DFT results

With DFT (LDA), we obtain for Ga$_{4}$As$_{3}$Sb in #38 a computed bandgap energy of 0.0 eV. Measurements on GaAs0.75Sb0.25 (alloy, F-43m) find a band gap of 1.08 eV (film, 300 K, photoemission).

Calculations on GeSi3C3Sn in P3m1 with PET-MAD-S 1.6 (machine-learned potential) (remark: doubtful: it includes the strain energy of another functional's geometry) yield a formation energy from the elements of 0.2 eV atom⁻¹.

With DFT-PBE, we obtain for 3R-CuInO$_{2}$ (+0.75% biaxial strain in the (0001) plane) a volume of 14 Å^3/atom. Experiment gives unstrained CuInO2 (R-3m) a volume of 13.60 Å³/atom (diffraction).

With MS2, we obtain for CuIn$_{4}$ in #68 (remark: doubtful: it includes the strain energy of another functional's geometry) a formation energy from the elements of 0.0 eV atom⁻¹.